r²SCAN gives Na4LiI5 (No. 166) (biaxially strained by +1% in the (11-20) plane) a theoretical band gap of 4.46 eV.
SCAN+rVV10 predicts that B3AlN3As (No. 25) has a theoretical band gap of 0.00 eV.
GGA-PBEsol gives ZnInPTe (No. 160) (cell parameters taken from ZnInPSe) a theoretical band gap of 0.91 eV.
LDA gives VS (Pnma) a theoretical band gap of 0.00 eV.
evGW0@PBEsol gives KOsAlH6 (No. 149) a theoretical band gap of 4.05 eV.
HSE predicts that Fe2TlSe2 (I4/mmm) has a theoretical band gap of 0.00 eV.
HSE gives MnSeTe (No. 156) a theoretical band gap of 0.00 eV.
HSE12s gives TaNbS4 (No. 164) ((0001) biaxial strain, ε∥ = +2%, ε⊥ = 0) a theoretical band gap of 0.00 eV.
HSE predicts that ZrCoGe (No. 62) (biaxially strained by +1% in the (001) plane) has a theoretical band gap of 0.00 eV.
SCAN predicts that Sn9Si7 (No. 156) (pressurized to 4 GPa) has a theoretical band gap of 0.00 eV.
DSH predicts that aluminum oxybromide (AlOBr) (No. 59) has a theoretical band gap of 6.89 eV.
HSE06+D3(BJ) gives C10H4N2S2 (No. 14) ((010) biaxial strain, ε∥ = +3%, ε⊥ = 0) a theoretical band gap of 2.81 eV.
TPSSh predicts that cubic double perovskite strontium aluminum tantalate (uniaxial strain ε = -2% along [110]) has a theoretical band gap of 4.47 eV.
evGW@r2SCAN predicts that silver thiophosphate (Ag3PS4) (No. 121) ((001) biaxial strain, ε∥ = -3%, ε⊥ = 0) has a theoretical band gap of 2.49 eV. Experiment gives unstrained Ag3PS4 (Pmn21) a band gap of 2.43 eV (powder, diffuse reflectance).
DD-r2SCANH predicts that OF2 (P42/mnm) has a theoretical band gap of 3.73 eV.
HSE gives Ba6NiCu (P-31c) a theoretical band gap of 0.00 eV.